Simulation summary

r²SCAN run on Na4AgAu3Te2Se2 in Fmm2 (remark: doubtful: the cell and its end members may not have kept one structure) finished: energy of mixing ΔE_mix (reference states: Na2Ag2TeSe and Na2Au2TeSe, both in space group P4mm) = -3.747 meV per atom
MACE-MPA-0 (machine-learned potential) run on full-Heusler MnCo2Sb, (110) slab, 8.4 Å slab finished: surface energy per unit area = 1.05 J/m^2
PBEsol run on ZrN in P63/mmc finished: ΔE_f = -1.92 eV atom⁻¹; vs experiment: ZrN (fcc metal lattice, Fm-3m): formation enthalpy -365.3 kJ/mol (298 K)
WC run on In2AlN3, (100) film, about 10 Å thick (on the ordered crystal's own axes) finished: VBM depth below vacuum = 5.22 eV
vdW-DF2 run on HfMoC in Pnma finished: density of states N(E) averaged over approximately E_F ± 0.4 eV = 0.549 states/eV per atom
PBEsol run on SnPbGeSiO8 in Pmmm finished: volume = 11.0 Å³ per atom
r²SCAN run on γ-TiCu, (001) slab, 5.8 Å slab finished: surface energy per unit area = 2.88 J/m^2
PBE run on Ti4VCN4 in Immm, (001) slab, 7.4 Å slab (remark: doubtful: it includes the strain energy of another functional's geometry) finished: surface energy per unit area = 2.78 J/m^2
r²SCAN run on ordered Sn0.25Si0.75 in P3m1, (11-20) slab, film thickness: 10.0 Å, termination: H finished: electron affinity (EA) = 3.33 eV
PBE+D3(BJ) run on VNbSe4 in P2/m finished: ΔE_f = -0.76 eV atom⁻¹
PBE run on CoPt2NiSi2 in R3m, (11-20) surface, 5.8 Å film finished: density of states N(E) averaged over approximately E_F ± 0.2 eV = 0.830 states/eV per atom
r2SCAN+rVV10 run on orthorhombic tridymite (silicon dioxide) in C222_1, (110) slab, 13.2 Å slab finished: theoretical minimum direct energy gap = 2.072 eV; vs experiment: bulk SiO2 (P42/mnm): optical gap 8.75 eV (single crystal, 290 K, optical absorption threshold)
PBE run on Zr2AsP3S12 in Pm finished: static dielectric constant ε_0 = 10.2
SevenNet-0 (machine-learned potential) run on NiAl3 in R-3m, (11-20) surface, 8.4 Å film finished: surface energy per unit area = 1.09 J/m^2
PBE run on B2 YAu in Pm-3m, (110) surface, 10.2 Å film finished: theoretical energy gap = 0.00 eV
WC run on InSbSTe2 in R3m, two-dimensional crystal, layer number N = 1 finished: theoretical energy gap = 0.38 eV
LDA run on Mo4SSe4Te3 in P3m1, neutral vacancy on the S sublattice, supercell size: 48 atoms finished: total magnetic moment per cell = 0.000 μB, largest atomic spin magnetic moment = 0.000 μB
PBEsol run on RuNiAl2 in P4/mmm, (110) slab, 4.2 Å slab finished: surface energy per unit area = 2.32 J/m^2
PBEsol run on Y3ScSi6N8O6 in Cm (remark: doubtful: the cell and its end members may not have kept one structure) finished: energy of mixing ΔE_mix (reference states: Y2Si3N4O3 and Sc2Si3N4O3, both in space group P-421m) = 1.167 meV per atom
HSE06@PBE run on MgBeO2 in Cm finished: theoretical energy gap = 6.01 eV
PBE run on In2GaP2As in Imm2, (100) slab, 6.2 Å slab finished: electron affinity (EA) = 4.54 eV
PET-OMat-S (machine-learned potential) run on MgCd2ZnTe3S in P1 finished: aggregate shear-wave velocity V_S = 1.824 km/s, elastic Debye temperature θ_D = 193.3 K
LDA run on In3Al2P2As3 in Cm, Cd incorporated on the In sublattice (next to 1 As and 3 P), 1/9 substitution (remark: doubtful: it includes the strain energy of another functional's geometry) finished: energy of substitution = 0.77 eV
PBEsol run on Mn2Co in Fmmm, (001) slab, 18.0 Å slab finished: magnetic moment = 1.49 μB/atom
PBE run on CaHfO2F2 in R3m, neutral vacancy on the F sublattice (7-fold site), supercell size: 24 atoms (remark: doubtful) finished: theoretical HOMO-LUMO energy gap ΔE_HL = 0.000 eV
PBE run on PtTe in R-3m, two-dimensional crystal, 2-layer slab finished: density of states N(E) averaged over approximately E_F ± 0.2 eV = 0.468 states/eV per atom
PBE+D3(BJ) run on antimony(III) telluride in R-3m, neutral H interstitial, Sb-rich environment, 35 atoms per supercell finished: defect formation enthalpy ΔH_f = 1.06 eV
PBEsol run on RuNiGeSi in Pmn21 finished: frequency of the lowest Γ-point optical mode (negative values denote imaginary frequencies) = 102.0 cm⁻¹
MACE-MPA-0 (machine-learned potential) run on TiSnSe4 in P3m1, neutral vacancy on the Se sublattice (site 3 of 4), 24-atom cell, chemical potentials of the pure elements (remark: doubtful: it includes the strain energy of another functional's geometry) finished: defect formation enthalpy ΔH_f = 1.11 eV
r²SCAN run on Hf3NbN4 in C2/m, (100) slab, 15.5 Å slab finished: E_vac − E_F = 4.19 eV
GFN1-xTB (tight binding) run on ordered CuI0.25Cl0.75 in P-43m finished: hole effective mass m_h* harmonically averaged over directions = 1.949 m₀, Hill shear modulus = 14.11 GPa, Young's modulus E in the Hill approximation = 39.11 GPa, largest normal-mode wavenumber at the simulation cell's Brillouin-zone center = 237.8 cm⁻¹, energy of mixing ΔE_mix (reference states: CuI and CuCl, both in space group F-43m) = 10.08 meV per atom, Poisson's ratio (Voigt–Reuss–Hill average) = 0.386
PBE run on tetragonal STO in I4/mcm, (100) slab, 8.3 Å slab finished: surface energy per unit area = 0.93 J/m^2